Calculations on CsBaTa3Ru8In2Sn5 (Pmmm) with r2SCAN+rVV10 (remark: the magnetic order is undecided) yield a site magnetic moment (max.) of 0.06 μB, a volume magnetization μ$_{0M}$ of 0.01 T and an unsigned degree of spin polarisation at E$_{F}$ of 6 %. With hybrid DFT (HSE06), we obtain for Tl2TiO5 (C2/m) a V/N of 12.8 Å^3/atom. Calculations on Pt2Mo-type Ni$_{2}$V with DFT (r2SCAN) yield a V/N of 11.1 Å^3/atom. When it is measured, the volume is 11.57 Å³/atom (diffraction). Calculations on orthorhombic BaCRu$_{2}$Si (Cmcm, #63) with DFT (PBEsol) yield a formation energy per atom of -0.13 eV atom⁻¹. Calculations on trigonal C$_{6}$Si$_{2}$Ti$_{9}$ (P$\bar{3}$1m, #162) with DFT (r2SCAN) yield a formation energy per atom of -0.86 eV atom⁻¹. Calculations on monoclinic Be$_{3}$S$_{26}$Zn$_{24}$ (Cm, #8) with DFT (r2SCAN) yield a shear modulus G of 34 GPa and a Young modulus of 88 GPa. Calculations on Mo2GeCAs (P3m1) with DFT (r2SCAN) yield a formation energy per atom of 0.04 eV atom⁻¹. With DFT (r2SCAN), we obtain for cubic zinc disulfide (Pa$\bar{3}$, #205) a V/N of 17.6 Å^3/atom. Calculations on Li2CoO3 (C2/m) with r2SCANh yield a formation energy per atom of -1.74 eV atom⁻¹. With DFT (r2SCAN), we obtain for monoclinic C$_{5}$Sc$_{4}$Ta$_{2}$ (P2/m, #10) a shear modulus G of 133 GPa and a Young modulus of 320 GPa. Calculations on hexagonal Co$_{3}$Ta (P6$_{3}$/mmc, #194) with DFT (r2SCAN) yield a calculated VBM–CBM gap of 0.00 eV. Calculations on the (0 0 1) surface of orthorhombic As$_{2}$Ba$_{9}$Se$_{6}$ (Cmcm, #63) with DFT (r2SCAN) yield a specific surface energy of 0.37 J/m². With r2SCAN+rVV10, we obtain for the (100) surface of SiSeS (P21/c) an ionization energy of 6.45 eV. Calculations on tetragonal Ag$_{2}$As$_{2}$Si (I$\bar{4}$2d, #122) with r2SCAN+rVV10 yield a magnetization M of 0.00 μ_B/atom. Calculations on monoclinic Al$_{5}$C$_{20}$N$_{4}$PSi$_{18}$ (Pm, #6) with DFT (r2SCAN) yield a bulk modulus B$_{0}$ of 222 GPa. Calculations on triclinic (H$_{3}$O)$_{8}$Sn$_{3}$(XeCl$_{4}$)Cl$_{20}$·32H$_{2}$O (P$\bar{1}$, #2) (no spin) with r2SCAN+rVV10 yield a density ρ of 1.97 g/cm^3 and a cohesive energy (E$_{coh}$) of 3.35 eV atom⁻¹. With DFT (r2SCAN), we obtain for the (0 1 0) surface of orthorhombic Ag$_{2}$HgPd$_{3}$Y (Cmmm, #65) a specific surface energy of 0.85 J/m². With DFT (r2SCAN), we obtain for hexagonal Al$_{7}$B$_{12}$Cd$_{3}$ (P$\bar{6}$m2, #187) an average surface energy γ$_{avg}$ of the Wulff particle of 0.59 J/m², an area fraction of the dominant facet family in the Wulff shape of 63 %, an ECS flatness of 4.82, an elongation of the crystal's equilibrium form of 1 and a 5 nm particle formation energy of 0.070 eV atom⁻¹. Calculations on trigonal B$_{4}$Cd$_{2}$Ti$_{3}$ (P$\bar{3}$m1, #164) with DFT (PBEsol) yield a formation energy per atom of -0.77 eV atom⁻¹. With hybrid DFT (HSE06), we obtain for orthorhombic barium metaniobate (Pmma, #51) a calculated min. direct gap of 3.95 eV, a density ρ of 5.53 g/cm^3 and an energy relative to competing phases of 35 meV per atom. Measurements on BaNb2O6 (phase not stated) find a density of 5.44 g/cm³. Measurements on BaNb2O6 (C2221) find a band gap of 3.84 eV (powder, diffuse reflectance). With DFT (r2SCAN), we obtain for trigonal N$_{4}$Ti$_{5}$Zn$_{2}$ (P$\bar{3}$m1, #164) a formation energy per atom of -1.49 eV atom⁻¹. With DFT (r2SCAN), we obtain for the (100) surface of Hf2OsSi2 (P4/mbm) a specific surface energy of 2.46 J/m². Calculations on rhombohedral As$_{2}$Mo$_{6}$NdS$_{6}$ (R$\bar{3}$, #148) with DFT (r2SCAN) yield a formation energy per atom of -0.80 eV atom⁻¹. Calculations on the (0 0 1) surface of tetragonal Al$_{2}$BaIr$_{2}$ (P4/nmm, #129) with r2SCAN+rVV10 yield a WF of 2.20 eV. Calculations on monoclinic MnO$_{4}$Zr (P2/c, #13) with DFT (r2SCAN) yield a magnetization M of 0.00 μ_B/atom. With RPBE against the same mixture relaxed again, we obtain for CrRe3N2 (Amm2) (compare: mixture) a RPBE energy relative to the mixture of competing phases of 21 meV per atom. With DFT (r2SCAN), we obtain for the (1 1 0) surface of monoclinic Pb$_{15}$S$_{32}$Zn (C2, #5) a specific surface energy of 0.28 J/m². Calculations on orthorhombic CuN$_{5}$Ta$_{2}$Zn$_{2}$ (Cmc2$_{1}$, #36) with DFT (r2SCAN) yield a formation energy per atom of -0.67 eV atom⁻¹. Calculations on tetragonal Be$_{2}$CuInTe$_{4}$ (I$\bar{4}$2m, #121) with HSE06+D3 yield a V/N of 25.0 Å^3/atom. With DFT (r2SCAN), we obtain for the (21-31) surface of Hf3O (R-3c) a specific surface energy of 2.18 J/m². Calculations on CsGaSb4Si2Se12 (I-42d) with hybrid DFT (HSE06) yield a calculated VBM–CBM gap of 2.95 eV. Calculations on rhombohedral Cu$_{5}$Te$_{4}$ (R$\bar{3}$m, #166) with r2SCAN+rVV10 yield a density ρ of 7.15 g/cm^3, an energy relative to competing phases of 59 meV per atom, a cohesive energy (E$_{coh}$) of 3.43 eV atom⁻¹ and a DOS at E$_{F}$ of 0.54 per eV per atom.